D0a TaNi₃
functional: r2SCAN
volume: 12 Å³ per atom
measured: volume = 12.22 Å³/atom (diffraction)

Sr2CdPBi (Cmc21)
functional: PBEsol
density: 5.908 g/cm³
mean distance to the nearest neighbour: 2.925 Å
lattice constant a: 4.545 Å
lattice constant b: 18.05 Å
lattice constant c: 7.231 Å
mean distance from the Sr site to its first shell of neighbours: 3.399 Å

Co1 Fe4 Ge2 Ir1 (P4̄m2, No. 115)
functional: MACE-MPA-0 (machine-learned potential)
elastic constant C44: 110.0 GPa
Poisson's ratio (Hill average): 0.348
longitudinal speed of sound in a polycrystal: 5.367 km/s
transverse speed of sound in a polycrystal: 2.592 km/s
elastic Debye temperature: 373.5 K

La2WO6 (Pmn21), -2.25% biaxial strain in the (001) plane
functional: MACE-MPA-0 (machine-learned potential)
energy relative to the unstrained cell: 10.03 meV/atom
mean in-plane stress, positive in tension: -4.669 GPa